Simulation summary

| Compound | Symmetry | Case | Theory | Result | experiment |
|---|---|---|---|---|---|
| MoO7Te2 | P21/c, No. 14 | - | HSE06 | calculated bandgap energy 4.2 eV | - |
| GdPt2Sn | P63/mmc | - | r²SCAN | bulk elastic modulus 137 GPa | - |
| N4Sc2Zr3 (10-14) surface | P-3m1, No. 164 | - | r²SCAN | surface energy per unit area 1.6 J/m2 | - |
| Cu2PSe3 | P21/c, No. 14 | - | r2SCAN+rVV10 | magnetic moment 0.0 μB per atom | - |
| Be7MnSb16Sn8 | I-4, No. 82 | - | r²SCAN | bulk elastic modulus 50 GPa | - |
| Tl3V5O14 | P31m | (10-10) surface | r²SCAN | surface energy per unit area 0.5 J/m2 | - |
| Bi7O18Ta3 | P1, No. 1 | Co interstitial (Co_{i}) | r2SCAN, against HSE06's band edges | min(ET − EV, EC − ET) for the deepest defect level 1.80 eV | - |
| Mg2P2Se6 | R-3, No. 148 | - | HSE06+D3 | magnetic moment 0.0 μB per atom | - |
| Li2N2Sn | P-3m1, No. 164 | - | HSE06 | calculated Eg^dir 3.51 eV; calculated E_gap with SO coupling 3.24 eV | - |
| Ca2CdP2 | Cmc21 | - | r²SCAN | density ρ 3.56 g/cm3; energy above the convex hull of competing phases -49 meV atom⁻¹; energy of cohesion 3.49 eV atom⁻¹ | - |
| Ag16PbMg7O32 | I-4 | no spin | r²SCAN | density ρ 6.68 g/cm3; energy of cohesion 3.50 eV atom⁻¹; electronic density of states at the Fermi level N(EF) 0.259 per eV per atom | - |
| orthorhombic LaO3Y | - | - | the study of doping limits (r2SCAN, against HSE06's band edges) | n-type doping limit (E_CBM − EF) 0.98 eV | - |
| HfGeSe | P4/nmm | - | GGA-PBEsol | mean atomic volume 18 Å³ per atom | volume = 18.61 Å³/atom (diffraction) |
| CaSi2Zn2 (112) surface | I4/mmm, No. 139 | - | r2SCAN+rVV10 | electron work function 4.3 eV | - |
| Sc2InSn3 | I41/amd | - | r²SCAN | γ (most stable face and termination) 0.65 J/m2 | - |
| Ag8Cu8Ge7Hg8MnS32 | I-4, No. 82 | - | r²SCAN | bulk elastic modulus 67 GPa | - |
| IrY3 | Pnma, No. 62 | - | r²SCAN | calculated bandgap energy 0.0 eV | band gap = 0 eV (metallic, no gap) |
| MnP-type PdGe | Pnma | interstitial C | r²SCAN | single-atom carbon binding energy in the host -3.68 eV; V(host + one C atom) − V(host) 12.6 Å³; change in total magnetic moment of the cell on adding one C atom 0.00 μ_B | - |
| La2O5Sr2 | Cmcm, No. 63 | - | PBE0 | Eg^PBE0 5.23 eV | - |
| B2BaO5Zn | C2, No. 5 | - | r²SCAN | r2SCAN electronic dielectric constant 2.88 | - |
| CaLaGe2 | Amm2 | - | r²SCAN | formation energy -0.8 eV atom⁻¹ | - |
| As4Ga2GeZn | I-42m, No. 121 | - | r2SCAN+rVV10 | mean atomic volume 22 Å³ per atom | - |
| IrOs3 | Fm-3m, No. 225 | - | r²SCAN | mean atomic volume 15 Å³ per atom | - |
| Al3Ga28O48Sb | P1, No. 1 | - | HSE06 | magnetic moment 0.0 μB per atom | - |
| alpha-PbO2-type F2Mg | - | S interstitial (S_{i}) | the study of a defect (r2SCAN, against HSE06's band edges) | energy of formation of the defect with the Fermi energy at the gap centre, in the growth limit that favours it 5.76 eV; formation energy of the interstitial with the Fermi level at midgap, referenced to the pure element 5.76 eV | - |
| P2Pt8Y | C2/m, No. 12 | - | r²SCAN | density ρ 15.94 g/cm3; energy above the convex hull of competing phases -18 meV atom⁻¹; energy of cohesion 5.83 eV atom⁻¹; electronic density of states at the Fermi level N(EF) 0.40 per eV per atom | - |
| Cs2SiS3 | C2/m | - | r²SCAN | energy of the self-trapped hole level above the valence band maximum 1.46 eV; EST (hole) 0.52 eV | - |
| InSbSn3 | P21/m, No. 11 | - | r2SCAN+rVV10 | magnetic moment 0.0 μB per atom | - |
| Cu2HgIn2S5 | Cm | Au on Hg's site | r2SCAN, against HSE06's band edges | min(ET − EV, EC − ET) for the deepest defect level 0.30 eV; acceptor level above the VBM 0.45 eV; classical energy barrier to non-radiative capture at the defect 0.40 eV; acceptor-related photoluminescence band maximum ħω_max 0.36 eV | - |
| ScTiO3 | R-3 | - | r2SCAN+U | mean atomic volume 11 Å³ per atom | - |
| Ir8SiAs23 | Pm | (010) surface | r²SCAN | electron work function 4.9 eV | - |
| OTi2Zr | Cmmm, No. 65 | - | r²SCAN | mean atomic volume 15 Å³ per atom | - |